Computed values

Formula	Symmetry	System	Functional	Remark	Result	measured
zircon-type praseodymium chromate(V)	-	(110) surface plane, film thickness 10.2 Å	DFT (PBEsol)	-	net magnetization 0.50 Bohr magnetons per atom	-
Al3PAs2 (10-10) surface	P63mc	film thickness 6.9 Å	DFT (PBEsol)	-	surface energy γ 0.74 J/m2	-
YAu2 (001) surface	I4/mmm	film thickness 17.9 Å	HSEsol	-	computed bandgap energy 0.00 eV	-
In3Al3P2As4	P3m1	Si substituting for P (next to 4 Al), 1 in 6	DFT (PBEsol)	doubtful	total magnetization of the cell 0.156 Bohr magnetons; maximum spin magnetic moment on a single atom 0.019 Bohr magnetons	-
rhombohedral BiI3	R-3	-	SCAN+rVV10	-	V/N 42.9 Å³ per atom	volume = 42.23 Å³/atom (diffraction)
ZrFe2Sn	Fm-3m	-	mBEEF	-	V/N 14.7 Å³ per atom	-
Sc3Se	-	(001) film, about 8 Å thick, with Al for the outermost Sc	DFT (PBEsol)	-	electronic DOS in a window of about ±0.2 eV centered on the Fermi energy 0.737 states/eV per atom	-
Cs2Ni3Te4	Fmmm	-	DFT (PBEsol)	-	lowest Γ-point phonon frequency excluding acoustic modes (imaginary reported as negative) 40.37 cm^-1	-
Hf2Co7NiGa6	Fmm2	-	DFT (PBEsol)	-	ΔH_f -0.43 eV atom⁻¹	-
zinc tantalate (ZnTa2O6)	Imm2	(100) surface plane, film thickness 8.4 Å	DFT (r2SCAN)	-	computed bandgap energy 3.72 eV	bulk ZnTa2O6 (Pbcn): band gap = 4.36 eV
Tl3OAt	P63/mmc	-	r2SCAN+D4	-	V/N 30.0 Å³ per atom	-
RuIrCu (001) surface	P4/nmm	film thickness 10.8 Å	PBEsol+DMFT	-	highest long-lived on-site d-electron moment in the paramagnetic (PM) phase 0.286 Bohr magnetons; maximum equal-time d-shell moment 1.644 Bohr magnetons; m*/m_band 1.196	-
Ca2Pt4Ga3Al	P-4m2	Ca_i^× defect, vs. pure elements, 30 atoms/cell	SevenNet-l3i5 (machine-learned potential)	-	formation energy E_f 2.00 eV	-
Mn3Fe	I4/mmm	-	DFT (r2SCAN)	doubtful	net magnetization 0.08 Bohr magnetons per atom	-
LaAlNb2O8	P2	-	DFT-LDA	doubtful	directionally averaged hole effective mass (harmonic mean) 1.290 m₀	-
ZrSn3Se8	P-1	S substituting for Se (site 1 of 4), 1 in 16	hybrid DFT (HSE06)	doubtful: it includes the strain energy of another functional's geometry	ΔE_sub -0.07 eV	-
Ca5MgGa2	Fmmm	neutral Ga-on-Ca antisite (14-fold site), 32-atom cell, from the pure elements	DFT-LDA	doubtful: it includes the strain energy of another functional's geometry	formation energy E_f 0.29 eV	-
ThFe2Ge2 (101) surface	I4/mmm	film thickness 11.3 Å	HSE03	-	computed bandgap energy 0.00 eV	-
InAl3AsSb3	P1	-	hybrid DFT (HSE06)	-	computed maximum gap around the Fermi energy 0.963 eV; computed occupied-unoccupied gap 0.963 eV	-
Pd5BiAs	P4/mmm	As_Bi^× defect, 28 atoms per supercell	hybrid DFT (HSE06)	-	electronic DOS in a window of about ±0.4 eV centered on the Fermi energy 0.424 states/eV per atom	-
Al	I4/mmm	-	DFT (r2SCAN)	doubtful	electronic DOS in a window of about ±0.4 eV centered on the Fermi energy 0.345 states/eV per atom	-
MgMnGe (100) surface	P4/nmm	film thickness 3.8 Å	DFT-LDA	doubtful: it includes the strain energy of another functional's geometry	surface energy γ 1.51 J/m2	-
Ga2NP (010) surface	Cm	film thickness 8.8 Å	PET-MAD-S 1.6 (machine-learned potential)	-	surface energy γ 0.67 J/m2	-
GaAlAsSb	Pmm2	(010) surface, 18.8 Å film	HISS	-	ionization energy 5.31 eV	-